We ran MACE-MPA-0 (machine-learned potential) on Ti2YbLaO6 (No. 123) (remark: without LO-TO splitting) and found that its highest Γ-point phonon frequency is 618 cm⁻¹.
When Ta2Nb2AsBi3 (No. 5) (-2% equibiaxial strain in (001)) is calculated with DFT (LDA) (remark: doubtful), the energy relative to the unstrained structure is 18.36 meV per atom.
When B2 TaRu (Pm-3m) is calculated with optB88-vdW, the formation enthalpy is -0.30 eV/atom.
We ran DFT-PBE on Sn2CdMgO6 (No. 8) (-1% uniaxial strain parallel to [100]) and found that its mean atomic volume is 13.6 Å3/atom.
When a sheet of HfSSe is calculated with DFT-PBE, the IP is 5.94 eV.
When Cd2SSe (Cm) (Cm order with 56% unlike pairs) is calculated with PET-OMAD-S (machine-learned potential), the formation enthalpy is -0.60 eV/atom.
When NiIr (No. 123) (fixed CoNi cell) is calculated with DFT-r2SCAN, the bulk modulus B is 620 GPa.
When GaSb (zinc blende, F-43m) is measured, the highest zone-centre phonon is 225.6 cm⁻¹ (Raman scattering). We ran PW91 on wurtzite gallium(III) antimonide (remark: without LO-TO splitting) and found that its highest Γ-point phonon frequency is 213 cm⁻¹.
When MoWAl (No. 107) is calculated with DFT-PBEsol (remark: without LO-TO splitting), the highest Γ-point phonon frequency is 344 cm⁻¹.
We ran RPBE on anatase titania (No. 141) (-1% equibiaxial strain in (110)) and found that its lowest zone-centre optic mode frequency (negative when imaginary) is 72.60 cm⁻¹.
We ran DFT (LDA) on ZnCaO2 (No. 160) (ordering with R3m symmetry, 38% of pairs unlike) (remark: doubtful) and found that its harmonic average of the effective mass of holes over crystal directions is 1.092 m_0.
When Ni6Si2Ge (No. 174) (at p = 10 GPa) is calculated with DFT-r2SCAN, the mean atomic volume is 10.6 Å3/atom.
In the lab, HfO2 (P21/c) shows a shear modulus of 109.2 GPa (powder, sonic resonance at room temperature). In the lab, HfO2 (phase not stated) shows a Young's modulus of 220 GPa. When hafnium dioxide (No. 164) is calculated with PBE+D3(BJ), the GH is 41.35 GPa, the isotropic Young's modulus in the Voigt–Reuss–Hill (VRH) scheme is 103.5 GPa, the elastic stiffness coefficient c11 is 369.6 GPa, the elastic stiffness coefficient c12 is 82.68 GPa and the elastic stiffness coefficient c13 is 8.19 GPa.
When MnB2VO6 (No. 148) ([11-20]–[1-100] shear strain: +3.38%) is calculated with LAK, the net magnetic moment μ is 0.60 μ_B/atom.
When ordered Sn0.5Ge0.25Si0.25 (No. 6) is calculated with DFT-PBEsol, the mean atomic volume is 28.1 Å3/atom.
In experiments on YTaO4 (P2/c), the volume is 12.21 Å³/atom (diffraction). When yttrium orthotantalate (No. 115) is calculated with DFT-PBEsol, the mean atomic volume is 11.2 Å3/atom.
We ran DFT-PBE on In5Cu3 (No. 6) (remark: doubtful: it includes the strain energy of another functional's geometry) and found that its formation enthalpy is 0.10 eV/atom.
When ordered GaSe0.25S0.75 (No. 156) (+3.6% equibiaxial strain in (0001)) is calculated with PBE+D3(BJ) (remark: doubtful), the energy relative to the unstrained structure is 20.41 meV per atom.
We ran DFT (LDA) on a sheet of germanium monophosphide (-1% in-plane biaxial strain) and found that its harmonic average of the effective mass of holes over crystal directions is 1.265 m_0.
In experiments on Si (Fd-3m), the smallest direct gap is 3.5 eV (approximate value). We ran DFT (LDA) on diamond cubic elemental silicon (No. 227) and found that its calculated Eg (direct) is 2.536 eV.
When AlBN2 (No. 187) is calculated with rev-vdW-DF2, the formation enthalpy is -0.53 eV/atom.
Experiment gives Ga2AlN3 (alloy, P63mc) a band gap of 4.09 eV (film, photoluminescence peak). When Ga2AlN3 (No. 36) is calculated with DFT-PBE, the calculated energy gap is 2.70 eV.
We ran GFN1-xTB (tight binding) on VSi5C6 (No. 115) (at p = 5 GPa) and found that its near-Fermi-level density of states (DOS, window half-width ≈ 0.4 eV) is 0.375 states/eV per atom.
When Zr2HfGeO8 (No. 38) is calculated with DFT-PBEsol, the electron band mass is 0.60 m_0.